MnNiP in P-62m, No. 189 (-0.8% biaxial strain in the (0001) plane) was studied in PBE+rVV10L, where its net spin moment equals 0.78 μB per atom.
CoIr2Ru2 in R3m, No. 160 (+3% uniaxial strain along [0001]) was studied in GGA-PBEsol, where its net spin moment equals 0.29 μB per atom.
Within PBE+D2, S4Se2V3 in P-3m1, No. 164 (+1% uniaxial strain along [11-20]) (remark: doubtful) is found to have a net spin moment of 0.03 μB per atom.
B4FeNi3 in Cm, No. 8 (+0.75% shear strain between [010] and [001]) was studied in GGA-PBEsol, where its net spin moment equals 0.05 μB per atom.
Within PBE+U, CoMg2O8Ta2 in C2/c, No. 15 is found to have a net spin moment of 0.23 μB per atom.
Within GGA-PBEsol, FeCrSiGe in P21 (+0.5% biaxial strain in the (100) plane) is found to have a net spin moment of 0.34 μB per atom.
Within GGA-PBE, CuMnSb in I-4m2, No. 119 (+2% uniaxial strain along [110], other dimensions held) is found to have a net spin moment of 0.00 μB per atom.
Rh3Ru5 in Im-3m, No. 229 was studied in WC, where its net spin moment equals 0.17 μB per atom.
Within GGA-PBEsol, CrN3NbTi in P3m1, No. 156 (-1% biaxial strain in the (0001) plane) is found to have a net spin moment of 0.37 μB per atom.
K6MnO4 in P63mc, No. 186 (spins alternating (0001) planes) was studied in r²SCAN, where its net spin moment equals 0.00 μB per atom.
Within GGA-PBEsol, CoFePd in Imm2, No. 44 is found to have a net spin moment of 1.59 μB per atom.
Within GGA-PBE, HfVO4 in P21 (+3% biaxial strain in the (010) plane) is found to have a net spin moment of 0.17 μB per atom.
Cu9Lu2P7V3 in Pm, No. 6 was studied in GGA-PBE, where its net spin moment equals 0.05 μB per atom.
Within revPBE, CdMnO2 in R-3m, No. 166 (+1.5% biaxial strain in the (0001) plane) (remark: not the ground state) is found to have a net spin moment of 1.24 μB per atom.
BeCo2Ga in Fm-3m, No. 225 (on the lattice of Co2MnGa) was studied in GGA-PBE, where its net spin moment equals 0.00 μB per atom.
Within r²SCAN, BaCoMn6O12 in R-3, No. 148 is found to have a net spin moment of 1.25 μB per atom.
Within GGA-PBEsol, HfO8Ti2V in P-4m2, No. 115 (+2.4% biaxial strain in the (001) plane) is found to have a net spin moment of 0.07 μB per atom.
Within GGA-PBE, B2 ErZn in Pm-3m (+2% uniaxial strain along [110]) is found to have a net spin moment of 1.19 μB per atom.
BiFe3GaMn3 in P-6m2, No. 187 (-3% uniaxial strain along [0001]) was studied in GGA-PBE, where its net spin moment equals 1.41 μB per atom.
Fe2TiO4 in Fd-3m was studied in HSE, where its net spin moment equals 1.14 μB per atom. As measured, it has a saturation moment per atom of 0.0514 μB (spinel).
Within GGA-PBEsol, Al4Co15 in P4/mmm, No. 123 is found to have a net spin moment of 1.09 μB per atom.
RuNbO4 in Cmmm was studied in GGA-PBEsol, where its net spin moment equals 0.04 μB per atom.
Within PW91, Ni3Pd in Cmmm, No. 65 (+1% uniaxial strain along [001], other dimensions held) is found to have a net spin moment of 0.59 μB per atom. In the lab, unstrained Ni0.75Pd0.25 (alloy, Fm-3m) shows a saturation moment per atom of 0.59 μB.
Heusler Co2FeSi was studied in GGA-PBE, where its net spin moment equals 1.32 μB per atom. When it is measured, the saturation moment per atom is 1.5 μB (Heusler L2_1, low temperature magnetometry).